Within Tersoff (force field), zincite (zinc oxide) (at 8 GPa) is found to have a mean atomic volume of 11.2 Å³ per atom. Experimentally, ZnO (P63mc) at ambient pressure has a volume of 11.90 Å³/atom (298 K, diffraction). Within PET-OMAD-S+D3(BJ) (machine-learned potential), trigonal MgCdS2 [P3m1] (+3% uniaxial strain along [0001]) is found to have a mean atomic volume of 23.2 Å³ per atom. Within PBE, Zr2N2S [P-3m1] is found to have a mean atomic volume of 14.8 Å³ per atom. When Zr2N2S (P-3m1) is measured, the volume is 14.43 Å³/atom (diffraction). B2 cobalt aluminide was studied in LDA, where its elastic stiffness coefficient c44 equals 160.7 GPa, its Hill-averaged Poisson ratio equals 0.251, its vL (polycrystal) equals 7.591 km s⁻¹, its vt (polycrystal) equals 4.378 km s⁻¹ and its elastic Debye temperature θD equals 652.9 K. Experimentally, it has a Debye temperature of 630 K (calorimetric, adiabatic low-temperature calorimetry).